When a V_Ca× center in CaMg2LaAg4 (space group R-3m, no. 166) (cell size N_atoms = 32) is calculated with TM, the density of states within about 0.4 eV of the Fermi energy is 0.581 states/eV per atom. When the (001) surface plane of Ni8Sb (space group I4/mmm, no. 139) (5.4 Å thick film) is calculated with DFT-PBEsol, the largest on-site spin moment is 0.503 Bohr magnetons. We ran r2SCAN+D3(BJ) on a Si_As center in wurtzite InAs (doped with 12.5% silicon) and found that its calculated electronic gap between occupied and empty levels is 0.000 eV. When the (10-10) surface plane of Ti5Ta (space group P-62m, no. 189) (13.0 Å thick film) is calculated with DFT-HSE06 (remark: doubtful: it includes the strain energy of another functional's geometry), the surface energy γ is 2.0 J m-2. When Zr2HfSiO8 (space group I-4) is calculated with N12, the formation enthalpy is -3.3 eV/atom. When AlB2-type CrB2 (space group P6/mmm, no. 191) is calculated with HISS, the density of states within about 0.4 eV of the Fermi energy is 0.164 states/eV per atom, the spin polarization near the Fermi level is 5.15 % and the largest on-site spin moment is 2.581 Bohr magnetons. In the lab, it shows an ordered moment of 0.5 μB (for Cr, in a cycloidal order, by neutron scattering, on a very thin sample). When a V_Pt× center (next to 1 S, 3 Se and 2 Te) in ordered PtS0.25Se1.25Te0.5 (space group Pm, no. 6) (24-atom simulation cell, with respect to the elemental phases) is calculated with r2SCAN+D3(BJ), the defect formation enthalpy ΔH_f is 2.9 eV. When a V_Cr× center in CrSnO2 (space group R-3m, no. 166) (cell size N_atoms = 28) is calculated with DFT-PBEsol, the density of states within about 0.4 eV of the Fermi energy is 0.318 states/eV per atom, the spin polarization near the Fermi level is 65.93 %, the net magnetic moment of the simulation cell (spin only) is 15.49 Bohr magnetons and the largest on-site spin moment is 2.229 Bohr magnetons.